First-principles data

Compound, Symmetry, Method, Result, observed
YHfB₄, "P6/mmm, No. 191", GGA-PBEsol, C33 402.3 GPa; C44 216.6 GPa; isotropically averaged Drude plasma energy 5.446 eV; ω_p (basal plane) 5.683 eV; intraband plasma energy for polarisation parallel to the c axis 4.937 eV; orientationally averaged ρλ figure of merit 12.41 10⁻¹⁶ Ω m², -
YCu₂Si₂, "I4/mmm, No. 139", r2SCAN meta-GGA, C33 217.9 GPa; C44 96.50 GPa; polycrystalline Poisson's ratio ν (Hill average) 0.238; polycrystalline longitudinal sound velocity 6.308 km s⁻¹; transverse sound velocity v_t of the polycrystalline aggregate 3.701 km s⁻¹; θ_D from elastic constants 488.9 K, -
LiScTe₂, "P3̄m1, No. 164", DFT-LDA, C33 68.64 GPa; C44 31.46 GPa; polycrystalline Poisson's ratio ν (Hill average) 0.217; polycrystalline longitudinal sound velocity 3.909 km s⁻¹; transverse sound velocity v_t of the polycrystalline aggregate 2.350 km s⁻¹; θ_D from elastic constants 268.5 K, -
AgZn₂AlO₄, "I4̄2m, No. 121", GGA-PBEsol, C33 144.6 GPa; C44 30.34 GPa; polycrystalline Poisson's ratio ν (Hill average) 0.407; polycrystalline longitudinal sound velocity 5.589 km s⁻¹; transverse sound velocity v_t of the polycrystalline aggregate 2.216 km s⁻¹; θ_D from elastic constants 325.7 K, -
Sr₂SH₂, "I4/mmm, No. 139", GGA-PBEsol, C33 91.26 GPa; C44 15.00 GPa; polycrystalline Poisson's ratio ν (Hill average) 0.286; polycrystalline longitudinal sound velocity 4.568 km s⁻¹; transverse sound velocity v_t of the polycrystalline aggregate 2.502 km s⁻¹; θ_D from elastic constants 314.9 K, -
AgInTe₂, "I4̄2d, No. 122", r2SCAN meta-GGA, C33 53.30 GPa; C44 20.12 GPa; polycrystalline Poisson's ratio ν (Hill average) 0.353; polycrystalline longitudinal sound velocity 3.290 km s⁻¹; transverse sound velocity v_t of the polycrystalline aggregate 1.567 km s⁻¹; θ_D from elastic constants 161.9 K, "longitudinal speed of sound 3.159 km/s (diamond-like, ceramic, ultrasonic resonance interference), transverse speed of sound 1.504 km/s (polycrystal, 295 K, ultrasonic pulse-echo), Debye temperature 156 K (calorimetric, low-temperature heat capacity)"
Pb₃SnTe₄, "R3̄m, No. 166", GGA-PBEsol, C33 66.31 GPa; C44 46.81 GPa; polycrystalline Poisson's ratio ν (Hill average) 0.242; polycrystalline longitudinal sound velocity 3.241 km s⁻¹; transverse sound velocity v_t of the polycrystalline aggregate 1.892 km s⁻¹; θ_D from elastic constants 195.1 K, -
Ti₄GaAlN₂, "P6̄m2, No. 187", GGA-PBEsol, C33 305.4 GPa; C44 132.8 GPa; polycrystalline Poisson's ratio ν (Hill average) 0.208; polycrystalline longitudinal sound velocity 8.047 km s⁻¹; transverse sound velocity v_t of the polycrystalline aggregate 4.887 km s⁻¹; θ_D from elastic constants 687.9 K, -
Ni₅SnSb, "P4/mmm, No. 123", GGA-PBEsol, C33 225.2 GPa; C44 71.96 GPa; polycrystalline Poisson's ratio ν (Hill average) 0.356; polycrystalline longitudinal sound velocity 5.065 km s⁻¹; transverse sound velocity v_t of the polycrystalline aggregate 2.393 km s⁻¹; θ_D from elastic constants 334.9 K, -
TaNi4, I4/m, HSE06 hybrid DFT, C33 296.9 GPa; C44 116.8 GPa; polycrystalline Poisson's ratio ν (Hill average) 0.345; polycrystalline longitudinal sound velocity 5.338 km s⁻¹; transverse sound velocity v_t of the polycrystalline aggregate 2.594 km s⁻¹; θ_D from elastic constants 382.2 K, -
MoAlB₄, "P6/mmm, No. 191", r2SCAN meta-GGA, C33 455.2 GPa; C44 78.70 GPa; polycrystalline Poisson's ratio ν (Hill average) 0.248; polycrystalline longitudinal sound velocity 9.079 km s⁻¹; transverse sound velocity v_t of the polycrystalline aggregate 5.255 km s⁻¹; θ_D from elastic constants 848.1 K, -
CsScSe2, R3m, GGA-PBEsol, C33 94.72 GPa; C44 23.31 GPa; polycrystalline Poisson's ratio ν (Hill average) 0.258; polycrystalline longitudinal sound velocity 3.875 km s⁻¹; transverse sound velocity v_t of the polycrystalline aggregate 2.213 km s⁻¹; θ_D from elastic constants 241.1 K, -
Al6N5As, P31m, GGA-PBEsol, C33 323.0 GPa; C44 83.57 GPa; polycrystalline Poisson's ratio ν (Hill average) 0.264; polycrystalline longitudinal sound velocity 9.034 km s⁻¹; transverse sound velocity v_t of the polycrystalline aggregate 5.117 km s⁻¹; θ_D from elastic constants 741.2 K, -
InAlPAs, "P3m1, No. 156", GGA-PBEsol, C33 140.8 GPa; C44 27.67 GPa; polycrystalline Poisson's ratio ν (Hill average) 0.288; empirically estimated Vickers hardness 5.170 GPa; polycrystalline longitudinal sound velocity 5.191 km s⁻¹; transverse sound velocity v_t of the polycrystalline aggregate 2.833 km s⁻¹, -
RbCd₂BO₃Cl₂, "R32, No. 155", GGA-PBEsol, C33 20.09 GPa; C44 4.40 GPa; maximum zone-centre phonon frequency ω_max of the modelled cell 1232 cm-1; polycrystalline Poisson's ratio ν (Hill average) 0.336; polycrystalline longitudinal sound velocity 3.265 km s⁻¹; transverse sound velocity v_t of the polycrystalline aggregate 1.623 km s⁻¹, -
NbPt₆Sn, "P4/mmm, No. 123", GGA-PBEsol, C33 329.7 GPa; C44 68.18 GPa; polycrystalline Poisson's ratio ν (Hill average) 0.357; polycrystalline longitudinal sound velocity 4.369 km s⁻¹; transverse sound velocity v_t of the polycrystalline aggregate 2.060 km s⁻¹; θ_D from elastic constants 275.1 K, -
Nb₂W₂VC₅, "P3m1, No. 156", GGA-PBEsol, C33 814.1 GPa; C44 110.1 GPa; polycrystalline Poisson's ratio ν (Hill average) 0.288; polycrystalline longitudinal sound velocity 7.213 km s⁻¹; transverse sound velocity v_t of the polycrystalline aggregate 3.936 km s⁻¹; θ_D from elastic constants 597.8 K, -
ZrPt₂Se₃Te₃, "P3m1, No. 156", rVV10, C33 45.12 GPa; C44 22.72 GPa; polycrystalline Poisson's ratio ν (Hill average) 0.255, -
ZrTi3O2S2, P3m1, GGA-PBEsol, C33 277.9 GPa; C44 117.7 GPa; polycrystalline Poisson's ratio ν (Hill average) 0.311; polycrystalline longitudinal sound velocity 7.199 km s⁻¹; transverse sound velocity v_t of the polycrystalline aggregate 3.773 km s⁻¹; θ_D from elastic constants 542.2 K, -
Ba₂AgAuAs₂, "P6̄m2, No. 187", GGA-PBEsol, C33 71.99 GPa; C44 29.58 GPa; polycrystalline Poisson's ratio ν (Hill average) 0.251; polycrystalline longitudinal sound velocity 3.651 km s⁻¹; transverse sound velocity v_t of the polycrystalline aggregate 2.106 km s⁻¹; θ_D from elastic constants 233.2 K, -
Ti₄GaSn, "P6̄m2, No. 187", GGA-PBEsol, C33 240.4 GPa; C44 61.89 GPa; polycrystalline Poisson's ratio ν (Hill average) 0.279; polycrystalline longitudinal sound velocity 5.853 km s⁻¹; transverse sound velocity v_t of the polycrystalline aggregate 3.243 km s⁻¹; θ_D from elastic constants 420.8 K, -
HfTiAg₄Al₂, "P6̄m2, No. 187", GGA-PBEsol, C33 230.2 GPa; C44 48.46 GPa; polycrystalline Poisson's ratio ν (Hill average) 0.320; polycrystalline longitudinal sound velocity 4.806 km s⁻¹; transverse sound velocity v_t of the polycrystalline aggregate 2.472 km s⁻¹; θ_D from elastic constants 318.2 K, -
Nb₃VC₂N₂, "R3̄m, No. 166", GGA-PBEsol, C33 510.4 GPa; C44 226.4 GPa; polycrystalline Poisson's ratio ν (Hill average) 0.259; polycrystalline longitudinal sound velocity 8.601 km s⁻¹; transverse sound velocity v_t of the polycrystalline aggregate 4.906 km s⁻¹; θ_D from elastic constants 746.9 K, -
Ti₃V₃C₂N₄, "P3m1, No. 156", GGA-PBEsol, C33 564.2 GPa; C44 215.7 GPa; polycrystalline Poisson's ratio ν (Hill average) 0.228; polycrystalline longitudinal sound velocity 10.06 km s⁻¹; transverse sound velocity v_t of the polycrystalline aggregate 5.970 km s⁻¹; θ_D from elastic constants 946.1 K, -
YZrCu₂Ge₂, "P6̄m2, No. 187", GGA-PBEsol, C33 132.6 GPa; C44 77.86 GPa; polycrystalline Poisson's ratio ν (Hill average) 0.248; polycrystalline longitudinal sound velocity 5.348 km s⁻¹; transverse sound velocity v_t of the polycrystalline aggregate 3.098 km s⁻¹; θ_D from elastic constants 396.7 K, -
Na₂BaO₂, "P3̄m1, No. 164", BEEF-vdW, C33 91.32 GPa; C44 36.34 GPa; polycrystalline Poisson's ratio ν (Hill average) 0.256; polycrystalline longitudinal sound velocity 4.885 km s⁻¹; transverse sound velocity v_t of the polycrystalline aggregate 2.797 km s⁻¹; θ_D from elastic constants 355.7 K, -
NaSnGaF6, P3, rVV10, C33 35.50 GPa; C44 13.21 GPa; polycrystalline Poisson's ratio ν (Hill average) 0.243; polycrystalline longitudinal sound velocity 3.389 km s⁻¹; transverse sound velocity v_t of the polycrystalline aggregate 1.974 km s⁻¹; θ_D from elastic constants 273.8 K, -
Mo5Nb3, P4/mmm, GGA-PBEsol, C33 424.8 GPa; C44 83.61 GPa; polycrystalline Poisson's ratio ν (Hill average) 0.316; polycrystalline longitudinal sound velocity 6.241 km s⁻¹; transverse sound velocity v_t of the polycrystalline aggregate 3.239 km s⁻¹; θ_D from elastic constants 427.7 K, -
Sc₂RhZn₃, "R3̄m, No. 166", GGA-PBEsol, C33 199.5 GPa; C44 67.04 GPa; isotropically averaged Drude plasma energy 4.263 eV; ω_p (basal plane) 4.398 eV; intraband plasma energy for polarisation parallel to the c axis 3.979 eV; orientationally averaged ρλ figure of merit 10.86 10⁻¹⁶ Ω m², -
HfMoNi₆, "P6̄m2, No. 187", GGA-PBEsol, C33 395.1 GPa; C44 71.21 GPa; polycrystalline Poisson's ratio ν (Hill average) 0.321; polycrystalline longitudinal sound velocity 5.687 km s⁻¹; transverse sound velocity v_t of the polycrystalline aggregate 2.920 km s⁻¹; θ_D from elastic constants 426.1 K, -
Na₂AgScCl₆, "R3̄, No. 148", GGA-PBEsol, C33 47.03 GPa; C44 10.55 GPa; maximum zone-centre phonon frequency ω_max of the modelled cell 285.9 cm-1; Na₃ScCl₆–Ag₃ScCl₆ mixing energy (R3̄ endmembers as reference) 3.385 meV per atom; polycrystalline Poisson's ratio ν (Hill average) 0.371; polycrystalline longitudinal sound velocity 3.915 km s⁻¹, -
Cr3S2, I4/mmm, HSE06+D3(BJ), C33 122.3 GPa; C44 3.27 GPa; polycrystalline Poisson's ratio ν (Hill average) 0.318, -